First-principles data

monoclinic ordered Hg0.5Zn0.5S0.25Te0.75 (Pm) / r2SCAN+rVV10 / calculated band gap 0.00 eV
wurtzite ZnS (P6_3mc), uniaxial strain ε = +0.5% along [0001] / PET-OMAD-S (machine-learned potential) / volume 19.3 Å³ per atom [experiment: unstrained ZnS (P63mc): volume = 19.81 Å³/atom (diffraction)]
triclinic Na4SiO4 (P-1), uniaxial strain ε = -1% along [010] / DFT-PBE / lattice constant a 5.644 Å / lattice constant b 5.599 Å / lattice constant c 8.574 Å / density 2.565 g/cm³ / mean distance to the nearest neighbour 1.965 Å / shortest distance from Na to its first shell of neighbours 2.299 Å [experiment: Na4SiO4 (P-1): a = 5.576 Å (on the paper's own axes); unstrained Na4SiO4 (P-1): density = 2.5 g/cm³]
tetragonal TiHfCN (P4/mmm) / DFT-PBE / energy of formation -1.37 eV per atom
cubic BaF2, uniaxial strain ε = +0.8% along [111] / PET-OMat-S (machine-learned potential) / energy relative to the unstrained cell 0.259 meV/atom / uniaxial stress, positive in tension 0.498 GPa
cubic ordered Ga0.75Al0.25N (P-43m), uniaxial strain ε = +0.5% along [111] / DFT-PBE (remark: without LO-TO splitting) / top optical phonon 675 cm⁻¹
CoFe (Cmm2), +4.5% biaxial strain in the (010) plane, other dimensions held / DFT-PBEsol (remark: doubtful) / energy relative to the unstrained cell 61.46 meV/atom
monoclinic LiAgNiTe2 (C2/m) / DFT-r2SCAN (remark: doubtful: it includes the strain energy of another functional's geometry) / energy of formation -0.07 eV per atom